Computed values

MgC2 (P42/mnm), S substituting for Mg, 1 in 16 | HSE06 | theoretical maximum gap around the Fermi energy: 2.804 eV | theoretical HOMO-LUMO gap: 2.804 eV
InAl3P2As2 (P3m1) | PBEsol | theoretical maximum gap around the Fermi energy: 1.439 eV | theoretical HOMO-LUMO gap: 1.439 eV
LiAgPb$_2$Cl$_6$ (R3), neutral Ag on the Pb site (site 1 of 2), 40 atoms per supercell | HSE06 (remark: doubtful: the run may have ended in a false, metastable or unconverged electronic or spin state) | theoretical maximum gap around the Fermi energy: 4.249 eV | theoretical HOMO-LUMO gap: 0.000 eV
GaB5P6 (Cm), neutral B-on-P antisite (site 3 of 6), 24-atom cell | HSE06 | theoretical maximum gap around the Fermi energy: 0.435 eV | theoretical HOMO-LUMO gap: 0.000 eV
RbAuHgS2 (P-1) | HISS | theoretical maximum gap around the Fermi energy: 2.828 eV | theoretical HOMO-LUMO gap: 2.828 eV
RbK2Mn2F7 (#139), point defect Fe_Mn, substituted fraction x = 1/4 | r2SCAN (remark: not the ground state) | theoretical maximum gap around the Fermi energy: 1.338 eV | theoretical HOMO-LUMO gap: 1.338 eV
Zr$_2$Pt$_2$GaSb (Fdd2) | HSE06 | theoretical maximum gap around the Fermi energy: 1.422 eV | theoretical HOMO-LUMO gap: 1.422 eV
BaZnOS (Pca2$_1$) | HSE06 | theoretical maximum gap around the Fermi energy: 3.059 eV | theoretical HOMO-LUMO gap: 3.059 eV; vs experiment: BaZnOS (Cmcm): band gap 3.9 eV (powder, diffuse reflectance)
SrNb2O6 (P21/c), S substituting for O (site 5 of 6), 1 in 24 | RS-DDH | theoretical maximum gap around the Fermi energy: 3.515 eV | theoretical HOMO-LUMO gap: 3.515 eV; vs experiment: undoped SrNb2O6 (P21/c): band gap 4.18 eV (powder, UV-vis diffuse reflectance absorption edge)
InAl3B2As6 (P1) | HSEsol | theoretical maximum gap around the Fermi energy: 0.648 eV | theoretical HOMO-LUMO gap: 0.648 eV
BaSi2 (P4332), Re substituting for Si, 1 in 16 | HSE06 | theoretical maximum gap around the Fermi energy: 0.531 eV | theoretical HOMO-LUMO gap: 0.000 eV; vs experiment: undoped BaSi2 (Pnma): band gap 1.24 eV (diffuse reflectance)
chalcopyrite AgAlSe$_2$ (I$\bar{4}$2d), Na dopant on an Al site, 1 of 8 replaced | r2SCAN | theoretical maximum gap around the Fermi energy: 1.786 eV | theoretical HOMO-LUMO gap: 0.000 eV; vs experiment: undoped AgAlSe2 (chalcopyrite, I-42d): band gap 2.55 eV